Simulation summary

compound, symmetry, case, experiment, theory, remark, result
Cs₂HgPo₂, "C2/m, monoclinic", -, -, DFT-HSE06, -, calculated lowest direct bandgap 1.789 eV
intermetallic BaMgAg, "I4/mmm, tetragonal", -, -, PET-MAD-S 1.6 (machine-learned potential), -, average volume per atom 31 A^3/atom
InGaTe2, I4/mcm, -0.5% uniaxial strain along [100], -, DFT-HSE06, -, average volume per atom 31 A^3/atom
Cs₂SeCl₄Br₂, "I4/mmm, tetragonal", "+3% (001) biaxial strain, out-of-plane dimension fixed", -, DFT-HSE06, -, calculated lowest direct bandgap 3.261 eV
CsTiO₆Cl, "P312, trigonal", "+2.4% (0001) biaxial strain, out-of-plane dimension fixed", -, DFT-r2SCAN, without LO-TO splitting, highest optical phonon frequency at Γ 735 cm^-1
Ti4AlSnC2, P-6m2, -, -, r2SCAN+SOC, -, formation enthalpy -0.8 eV atom⁻¹
ordered Cd₀.₇₅Zn₀.₂₅Te₀.₇₅S₀.₂₅, "Pmm2, orthorhombic", -, -, Stillinger-Weber (force field), -, G_Hill 23.82 GPa; Hill Young's modulus E_H 62.02 GPa; maximum phonon frequency at Γ (simulation cell) 390.1 cm^-1; energy relative to the composition-weighted average of Cd₃ZnS₄ and Cd₃ZnTe₄ in their Pmm2 forms 35.21 meV/atom; Poisson's ratio (Voigt–Reuss–Hill average) 0.302; v_L (polycrystal) 3.850 km/s
Sr3AlO, Pm-3m, -, -, DFT-r2SCAN, -, formation enthalpy -1.3 eV atom⁻¹
AlAsSiSe, "P3m1, trigonal", -, -, PBEsol+D3(BJ), -, average volume per atom 22 A^3/atom
In2GaTe3, P-3m1, +2% biaxial strain in the (0001) plane, -, DFT-r2SCAN, doubtful, elastic strain energy 4.147 meV/atom
calcium iron silicide (CaFe₂Si₂), "I4/mmm, tetragonal", under uniaxial strain of -1% in the [100] direction, -, DFT-HSE06, -, calculated electronic band gap 0.0 eV
tantalum hafnium niobium carbide (Ta₂HfNbC₂), "P-1, triclinic", -, -, DFT-HSE06, -, energy relative to the composition-weighted average of TaNbC and TaHfC in their C2/m forms -2.109 meV/atom
intermetallic IrPtSn₄, "P4/mmm, tetragonal", -, -, MACE-MPA-0 (machine-learned potential), -, maximum phonon frequency at Γ (simulation cell) 152.6 cm^-1; energy relative to the composition-weighted average of PtSn₂ and IrSn₂ in their Fm-3m forms -13.95 meV/atom
ordered Ta₂Si₀.₂₅Ge₀.₇₅, "P422, tetragonal", -, -, DFT-PBEsol, -, wavenumber of the lowest-lying optical phonon at the Brillouin zone centre (negative if imaginary) 89.51 cm^-1
intermetallic SrCa₄Mg, "P4/mmm, tetragonal", -, -, DFT-r2SCAN, -, phonon-induced electrical resistivity parallel to the basal plane at 300 K 14.50 μΩ·cm; ρ_ph(300 K) along c 17.58 μΩ·cm; e-ph coupling constant 0.207; 300 K electron mean free path 11.95 nm
SrPdO3, C2/m, -1% biaxial strain in the (010) plane, -, DFT-PBEsol, -, average volume per atom 13 A^3/atom
intermetallic TiTaCu₂, "P2/m, monoclinic", -, -, DFT-PBEsol, -, wavenumber of the lowest-lying optical phonon at the Brillouin zone centre (negative if imaginary) 65.59 cm^-1
CuAl2-type Zr₂Ni, -, "uniaxial strain ∥ [110]: +2.25%, transverse dimensions constant", -, DFT-HSE06, -, wavenumber of the lowest-lying optical phonon at the Brillouin zone centre (negative if imaginary) 118.7 cm^-1
K₂HOCl, "P2₁/m, monoclinic", under uniaxial strain of +2% in the [001] direction, -, DFT-PBEsol, -, elastic strain energy 0.798 meV/atom; uniaxial normal stress (compression negative) 0.623 GPa
ordered Hg₀.₄Zn₀.₆S, "R3m, rhombohedral", under uniaxial strain of +2% in the [11-20] direction, -, Stillinger-Weber (force field), without LO-TO splitting, highest optical phonon frequency at Γ 452 cm^-1
intermetallic NbCuIn₂, "P4/mmm, tetragonal", -, -, r2SCAN+SOC, -, average volume per atom 18 A^3/atom
intermetallic IrPt, "P4/nmm, tetragonal", -, -, DFT-PBEsol, -, average volume per atom 15 A^3/atom
sodium silver selenide (NaAgSe), "P6₃/mmc, hexagonal", -, -, DFT-PBEsol, without LO-TO splitting, highest optical phonon frequency at Γ 183 cm^-1
cubic perovskite BaMoO3, Pm-3m, -3% uniaxial strain along [111], -, HSE12s+SOC, -, average volume per atom 13 A^3/atom
tetragonal FeSi₂, -, -1.6% equibiaxial strain in (001), unstrained FeSi2 (P4/mmm): volume = 12.88 Å³/atom (diffraction), MS2, -, average volume per atom 12 A^3/atom
barium silver oxide (Ba₂Ag₂O₃), "C2/m, monoclinic", -, -, r2SCAN+D4, -, calculated electronic band gap 2.1 eV
lead gallium telluride (PbGa₂Te₄), "Cccm, orthorhombic", -, -, DD-PBE0, -, calculated lowest direct bandgap 1.222 eV
copper mercury lead sulfide (Cu₂HgPbS₄), "I-42m, tetragonal", +1% equibiaxial strain in (001), -, DFT-HSE06, -, average DOS within approximately ±0.2 eV of the Fermi level 0.020 states/eV per atom; elastic strain energy 0.845 meV/atom; avg. in-plane stress (+ = tension) 0.637 GPa
BaPt3P, P4mm, on the lattice of SrPt3P, -, DFT (LDA), -, average DOS within approximately ±0.2 eV of the Fermi level 0.564 states/eV per atom
niobium gold carbide (Nb₂AuC), "R-3m, rhombohedral", +1.5% equibiaxial strain in (10-10), -, MACE-MPA-0 (machine-learned potential), -, average volume per atom 15 A^3/atom
ordered Ba₀.₅Sr₀.₅ZnGe, "P-3m1, trigonal", -, -, DFT-HSE06, doubtful: it includes the strain energy of another functional's geometry, formation enthalpy -0.6 eV atom⁻¹
Ag2CuAl9, P-3m1, -, -, HSE12s, without LO-TO splitting, highest optical phonon frequency at Γ 315 cm^-1